Calculated properties

Task: estimate the r2SCAN+rVV10 result for CsAuTe in Pmma.
Answer: bulk elastic modulus 17 GPa

Task: estimate the DFT-r2SCAN result for Ti₂CdC MAX phase.
Answer: net spin moment 0.00 Bohr magnetons per atom

As measured, Sn (I41/amd) has a volume of 27.05 Å³/atom (diffraction).
Q: What does DFT-r2SCAN give for Sn in Cmce?
A: The mean atomic volume is 34.6 A^3/atom.

Task: estimate the DFT-r2SCAN result for HfZr₅Pt₃ in Fmmm.
Answer: net spin moment 0.00 Bohr magnetons per atom